First-principles data

chalcopyrite CuFeS2 by rev-vdW-DF2 -> Fe spin magnetic moment ms 2.85 Bohr magnetons; vs experiment: ordered moment 3.9 μB (chalcopyrite, for Fe)
RhSb3 (space group Im-3) by HSE06+D3 -> formation energy -0.57 eV atom⁻¹; vs experiment: formation enthalpy -135.2 kJ/mol (powder, high-temperature direct synthesis calorimetry)
Ag2GeS3 (space group Cmc21) by DFT (r2SCAN) -> unit-cell edge length a 11.812 Å, b-axis length 7.049 Å, lattice parameter c 6.455 Å; vs experiment: a = 11.79, b = 7.075, c = 6.342 Å (powder XRD refinement, on the paper's own axes)
σ-Ta2Al (space group P42/mnm) by BLYP -> cell volume per atom 17.7 Å3/atom
monoclinic Li2CO3 by DFT (LDA) -> electronic dielectric constant 2.52
BiCu3S3 (space group P212121), on the r2SCAN structure by CAM-B3LYP -> calculated band-gap energy 4.38 eV; vs experiment: band gap 1.2 eV (wittichenite)
LaRhO3 (space group Pnma) by vdW-DF-cx -> calculated band-gap energy 0.58 eV; vs experiment: band gap 1.35 eV
tarapacaite (K2CrO4) by DFT (LDA) -> static dielectric constant 7.2; vs experiment: static permittivity 7.3 (293 K)
alpha-CsPbCl3 by r²SCAN+D3 -> B0 26 GPa; vs experiment: bulk modulus 20.5 GPa (cubic perovskite, single crystal, 323 K, adiabatic, Hill average from single-crystal elastic constants, ultrasonic pulse)
NiCO3 (space group R-3c) by PBE+D3 (remark: D3 may have made this false; in its own antiferromagnetic order) -> net spin moment 0.00 μB/atom
Na2WO4 (space group Fd-3m) by r²SCAN+D3 (remark: of the electrons alone, at long wavelengths) -> n 1.66, linear birefringence 0.000; vs experiment: refractive index 1.679 (powder, at 589 nm, grain immersion)
La3CuO2S3 (space group Pnma) by r²SCAN0 -> formation energy -2.81 eV atom⁻¹
Tl2TeI6 (space group P21/c) by DFT (r2SCAN) -> unit-cell edge length a 7.851 Å, b-axis length 8.575 Å, lattice parameter c 13.708 Å, β angle 124.14 °; vs experiment: a = 7.765, b = 8.174, c = 13.756 Å (X-ray powder diffraction, on the paper's own axes)
rhombohedral BiFeO3 (space group R3c) by r²SCAN0 -> calculated band-gap energy 4.88 eV
tetragonal PdS by r²SCAN0 -> cell volume per atom 17.1 Å3/atom; vs experiment: volume 17.08 Å³/atom (diffraction)
PtTe (space group R-3m) by OFR2 -> cell volume per atom 22.9 Å3/atom; vs experiment: volume 22.65 Å³/atom (diffraction)